Calculated properties

[HSE06] BiSbTe3 (C2/m, No. 12): calculated min. direct gap = 0.568 eV
[LDA] PdAu4Cu3Sn4 (C2/m, No. 12), -0.8% uniaxial strain along [010]: volume per atom = 17.4 Å³/atom
[SCAN] MnAuAl4 (I422, No. 97): calculated bandgap energy = 0.00 eV
[HSE06@PBE] β-SnS (remark: doubtful): calculated min. direct gap = 1.391 eV; vs experimental value: SnS (orthorhombic, Pnma): smallest direct gap = 1.3 eV
[HSE06] In2SbAs (Cm, No. 8), R3m order (remark: doubtful: it includes the strain energy of another functional's geometry): energy relative to the Cm ordering = 10.98 meV per atom
[PBEsol] Mn4S2TeSe (P-6m2, No. 187) (remark: not the ground state; doubtful): electronic density of states near the Fermi level (within about 0.2 eV) = 0.779 states/eV per atom, DOS spin polarization near EF = -1.86 %
[r2SCAN] In3AlAs4 (Cm, No. 8), Cm order with 46% unlike pairs: relative energy taking the Cm atomic ordering with 42% unlike-species pairs as zero = -3.793 meV per atom
[PBE+D3] antifluorite Li2Se (Fm-3m) (remark: without LO-TO splitting): highest optical phonon frequency at Γ = 377 cm-1
[PET-OMat-S+D3(BJ) (machine-learned potential)] ScInGa2O6 (P3m1, No. 156), +1% biaxial strain in the (0001) plane: strain energy = 2.566 meV per atom, mean biaxial stress (tension positive) = 3.431 GPa
[HSE06] orthorhombic BaTiO3: calculated bandgap energy = 3.88 eV; vs experimental value: BaTiO3 (perovskite, P4mm): band gap = 3.3 eV (approximate)
[PBE] La2CoGa7 (P-4m2, No. 115): volume per atom = 19.8 Å³/atom
[PW91] Y2InN3 (P-3m1): effective mass of electrons = 0.42 m0
[LDA] SnZnO2 (R3m, No. 160): calculated bandgap energy = 0.25 eV
[PBEsol] HfVO4 (Pmmn, No. 59), at 8 GPa: max. atomic spin moment ms = 1.073 μB
[PET-MAD-S 1.6 (machine-learned potential)] MgTe (Fm-3m, No. 225): compression modulus = 45 GPa
[r2SCAN] HfWO5 (Pmm2, No. 25) (remark: doubtful): direction-averaged hole mass mh (harmonic mean) = 1.167 m0
[EAM (force field)] Fe2PtPdNi4 (Pmmm, No. 47): lowest optical phonon frequency at Γ (imaginary shown as negative) = 98.88 cm-1
[PBE] WNbGe2Si2 (Amm2, No. 38): electronic density of states near the Fermi level (within about 0.4 eV) = 0.296 states/eV per atom
[PBE] InGaAs2 (P3m1, No. 156): volume per atom = 26.7 Å³/atom
[PET-OMat-S (machine-learned potential)] NaAuBr2 (R-3m, No. 166) (remark: without LO-TO splitting): highest optical phonon frequency at Γ = 133 cm-1
[PBE] Al4P3Bi (Amm2): compression modulus = 66 GPa
[SevenNet-l3i5+D3(BJ) (machine-learned potential)] NaSi (C2/c), +1.6% biaxial strain in the (001) plane: volume per atom = 22.0 Å³/atom; vs experimental value: unstrained NaSi (C2/c): volume = 24.23 Å³/atom (293 K, diffraction)
[PBEsol] Sr2RuNbO6 (P4/mmm, No. 123), +2% uniaxial strain along [001]: avg. transverse strain εT = -0.493 %
[PBE] W2Ti2Si3Ge (Pmm2): electronic density of states near the Fermi level (within about 0.2 eV) = 0.404 states/eV per atom
[PBEsol] Sr3SnTi2O9 (Cmmm, No. 65), +1.6% biaxial strain in the (001) plane: length of lattice vector a = 5.673 Å, cell parameter along the b axis = 17.03 Å, unit-cell edge length c = 3.926 Å, density ρ = 5.439 g cm⁻³, average nearest-neighbor distance ⟨dNN⟩ = 2.114 Å, shortest Ti–X distance (X in the first shell) = 1.953 Å
[PBE+D3(BJ)] HfZrSe4 (P-3m1, No. 164), +2.25% biaxial strain in the (0001) plane: length of lattice vector a = 3.812 Å, unit-cell edge length c = 12.00 Å, density ρ = 6.439 g cm⁻³, average nearest-neighbor distance ⟨dNN⟩ = 2.693 Å, shortest Zr–X distance (X in the first shell) = 2.700 Å, first-shell Zr bond distance (max.) = 2.700 Å
[SevenNet-l3i5 (machine-learned potential)] Sc6BiSb (P-6m2, No. 187): formation energy = -0.44 eV atom⁻¹
[r2SCAN] HfTi4N5 (I4/m, No. 87), +3% uniaxial strain along [001]: calculated bandgap energy = 0.00 eV
[PBEsol] PbSrZr2O6 (Fm-3m, No. 225): effective mass of electrons = 0.37 m0
[LDA] MnFeGe (P63/mmc, No. 194), -0.5% biaxial strain in the (0001) plane: electronic density of states near the Fermi level (within about 0.2 eV) = 0.783 states/eV per atom, DOS spin polarization near EF = 3.16 %, max. atomic spin moment ms = 2.000 μB, strain energy = 1.065 meV per atom, mean biaxial stress (tension positive) = -2.849 GPa
[PET-OMat-S (machine-learned potential)] TiSi3O8 (C222): volume per atom = 9.5 Å³/atom
[PBEsol] VWO5 (Amm2), on the lattice of SnWO5: average nearest-neighbor distance ⟨dNN⟩ = 1.894 Å, average nearest-neighbor distance at the 5-coordinate V site = 1.996 Å